Computed values

Calculations on cubic MgAgCuIn in F-43m, No. 216 with OFR2 yield an E_form of -0.1 eV per atom.
Calculations on SnGe in F-43m (+3% biaxial strain in the (001) plane) with PET-OMat-S (machine-learned potential) yield a total energy per atom referenced to zero strain of 10.13 meV per atom and a direction-averaged in-plane stress σip (positive for tension) of 1.832 GPa.
Calculations on AuIn2 in Fm-3m (-0.5% biaxial strain in the (110) plane) with MACE-MPA-0 (machine-learned potential) (remark: without LO-TO splitting) yield a top zone-centre optical mode of 110 cm⁻¹.
With HSE06, we obtain for monoclinic HgZnSeTe in Cc, No. 9 a computed minimum direct band gap of 0.875 eV and a hole effective mass (harmonic mean over directions) of 0.155 m_0.
With r2SCAN, we obtain for trigonal ordered MgS0.5Te0.5 in P3m1, No. 156 (at 2 GPa) (remark: without LO-TO splitting) a top zone-centre optical mode of 367 cm⁻¹.
Calculations on trigonal Cd4Hg2STe5 in P3m1, No. 156 with PET-OMAD-S (machine-learned potential) yield an incompressibility of 41 GPa.
With HSE06, we obtain for rhombohedral SrAg2Ga in R-3m, No. 166 (+1.6% uniaxial strain along [1-100]) a DOS near EF (about ±0.2 eV) of 0.458 states/eV per atom, a ⟨vF⟩ of 7.211 10⁵ m/s, a total energy per atom referenced to zero strain of 2.284 meV per atom and a uniaxial stress (+ tensile, − compressive) of 1.607 GPa.
With HSE06, we obtain for tetragonal BaCaLa2Rh in P4/mmm, No. 123 a DOS near EF (about ±0.2 eV) of 0.770 states/eV per atom.
Calculations on tetragonal W4Cu in I4/m, No. 87 with PBEsol yield a frequency of the lowest Γ-point optical mode (negative values denote imaginary frequencies) of 130.3 cm⁻¹, a phonon-limited basal-plane resistivity at room temperature of 40.42 micro-ohm cm, a phonon-limited electrical resistivity ρc at room temperature of 24.30 micro-ohm cm, an electron-phonon coupling strength λ of 0.776 and a mean free path of electrons at room temperature of 3.210 nm.
Calculations on tetragonal La3Ga2 in I4/mmm, No. 139 (+3% biaxial strain in the (001) plane, other dimensions held) with HSEsol yield a computed bandgap energy of 0.0 eV.
With LDA, we obtain for monoclinic Li3Au3H4F2 in Cm, No. 8 a V/N of 11 Å³/atom.
With PBEsol, we obtain for rhombohedral TlCuAgInCl6 in R3, No. 146 an incompressibility of 18 GPa.
Calculations on Cd2Hg2ZnTe5 in Cm with HSE06 yield an E_form of -0.5 eV per atom.
Calculations on Mg3CdZn2Se6 in P3m1 with LDA (remark: doubtful: it includes the strain energy of another functional's geometry) yield an E_form of -0.9 eV per atom.
Calculations on ZnCd3Te3Se in R3m with PBEsol yield a hole effective mass (harmonic mean over directions) of 0.180 m_0, an arithmetic mean of the Voigt and Reuss shear moduli of 16.28 GPa, a polycrystalline Young's modulus (Hill) of 43.66 GPa, a single-crystal elastic constant C11 of 72.12 GPa and a single-crystal elastic constant C12 of 35.74 GPa.
Measurements on unstrained Sr2WO5 (Pna21) find a band gap of 4.0 eV (powder, UV-vis diffuse reflectance). With HSE06, we obtain for monoclinic Sr2WO5 in C2/c, No. 15 (+1.2% biaxial strain in the (001) plane) a computed bandgap energy of 3.7 eV.